| crystal | symmetry | case | measured | functional | remark | result |
|---|---|---|---|---|---|---|
| Mg$_3$I$_2$Cl$_4$ | No. 64 | - | - | r2SCAN+rVV10 | - | cell volume per atom 27.1 Å^3/atom |
| NbFe$_3$B$_2$ | No. 191 | - | - | DFT (PBE) | - | magnetic moment 0.15 μB/atom |
| PtAlO2 | R-3m | - | - | DFT (PBE) | - | E$_{form}$ -1.94 eV/atom |
| GaOBr | No. 29 | - | - | r2SCAN+rVV10 | - | E$_{form}$ -1.59 eV/atom |
| KOsSbO$_6$ | No. 74 | - | - | r2SCAN meta-GGA | - | crystal density 5.65 g/cc; energy relative to the most stable decomposition products 33 meV per atom; cohesion energy 4.62 eV/atom; density of states at the Fermi energy 0.09 per eV per atom |
| Ga(IO$_3$)$_3$ | No. 173 | - | volume = 14.56 Å³/atom (290 K, diffraction) | r2SCAN meta-GGA | - | cell volume per atom 14.7 Å^3/atom |
| MnFeSi | No. 62 | - | - | r2SCAN meta-GGA | - | −ΔE$_{rxn}$ for F$_2$ uptake 8.33 eV per molecule; relative mass taken up as F$_2$ in the first step 71.1 % |
| KPd2F5 | Imma | - | - | r2SCAN meta-GGA | - | crystal density 4.62 g/cc; energy relative to the most stable decomposition products 9 meV per atom; cohesion energy 3.53 eV/atom |
| CdSbO$_2$Cl | No. 63 | - | - | r2SCAN meta-GGA | - | E$_{form}$ -1.34 eV/atom |
| Cu$_5$Ti$_2$I$_{13}$ | No. 1 | - | - | r2SCAN+rVV10 | - | cell volume per atom 31.5 Å^3/atom |
| Na2Si5B50O18 | P1 | - | - | r2SCAN+rVV10 | - | cell volume per atom 8.6 Å^3/atom |
| NH4ReO4 | I41/a | - | formation enthalpy = -975.5 kJ/mol | DFT (PBE) | - | E$_{form}$ -1.14 eV/atom |
| Rh$_3$CuBe$_2$ | No. 123 | - | - | r2SCAN meta-GGA | - | magnetic moment 0.00 μB/atom |
| Mn2CrO4 | Fd-3m | - | - | r2SCAN meta-GGA | - | E$_{form}$ -1.99 eV/atom |
| Ag$_2$ZnTe$_2$ | No. 137 | - | - | a Pourbaix diagram (r2SCAN, with tabulated energies of ions and oxides) | - | peak proportion of atoms other than oxygen and hydrogen passing into solution or the gas phase in the −0.7 to 0.7 V window at pH 7 60 %; volume ratio of oxygen-containing solid products to the parent phase at its least stable potential between −0.7 and 0.7 V at pH 7 0.0; max. ΔG$_{pbx}$ (pH 7, −0.7 to 0.7 V) 0.63 eV/atom |
| CsCeYbF$_6$ | No. 216 | - | - | r2SCAN+U | - | max. atomic moment 1.04 Bohr magnetons; magnetization 0.06 T; energy advantage of parallel spin alignment over the best alternative arrangement 2 meV per magnetic atom |
| SrLu$_2$O$_2$F$_4$ | No. 14 | - | - | r2SCAN+rVV10 | - | cell volume per atom 13.8 Å^3/atom |
| K$_4$AgI$_2$Cl | No. 166 | - | - | r2SCAN+rVV10 | - | crystal density 2.97 g/cc; energy relative to the most stable decomposition products 90 meV per atom; cohesion energy 2.71 eV/atom |
| Fe$_3$CrO$_6$ | No. 7 | - | - | HSE06 hybrid DFT | - | magnetic moment 0.00 μB/atom |
| LiBeN | No. 14 | - | - | r2SCAN meta-GGA | - | shear modulus G 82.4 GPa; E-modulus 197 GPa |
| AsCl9 | C2/c | - | - | r2SCAN+D4 | - | E$_{form}$ -0.41 eV/atom |
| RhNaK2F6 | No. 225 | - | - | r2SCAN meta-GGA | - | E$_{form}$ -2.65 eV/atom |
| NaLi$_2$Cl$_3$ | No. 136 | compare: mixture | - | DFT (PBE) | - | V$_{atom}$ (PBE) 24.74 Å^3/atom; PBE formation energy -1.839 eV/atom |
| Sc$_{10}$Al$_3$Sn$_3$ | No. 189 | - | - | DFT (PBE) | - | cell volume per atom 22.8 Å^3/atom |
| LiBa$_3$Cu$_2$P$_3$ | No. 189 | - | - | r2SCAN+rVV10 | - | E$_{form}$ -0.95 eV/atom |
| BaPr$_2$NiO$_5$ | No. 71 | - | - | r2SCAN meta-GGA | 4f moments left out | magnetic moment 0.00 μB/atom |
| BaPdF$_6$ | No. 148 | - | - | r2SCAN meta-GGA | - | E$_{form}$ -2.62 eV/atom |
| Cs$_2$Li$_3$CrO$_4$ | No. 72 | - | - | r2SCAN meta-GGA | - | crystal density 4.26 g/cc; cohesion energy 3.84 eV/atom |
| V$_3$Al | No. 87 | - | - | r2SCAN meta-GGA | - | max. atomic moment 1.87 Bohr magnetons; magnetization 0.00 T; energy advantage of parallel spin alignment over the best alternative arrangement -162.4 meV per magnetic atom |
| Ca$_4$MgO$_5$ | No. 8 | spin polarisation off | - | r2SCAN+U | - | crystal density 3.36 g/cc |
| Sc2VIr5B2 | P4/mbm | - | - | DFT (PBE) | - | magnetic moment 0.08 μB/atom |
| Rb2CuTaSe4 | Fddd | - | - | HSE06 hybrid DFT | - | computed direct band gap 3.07 eV |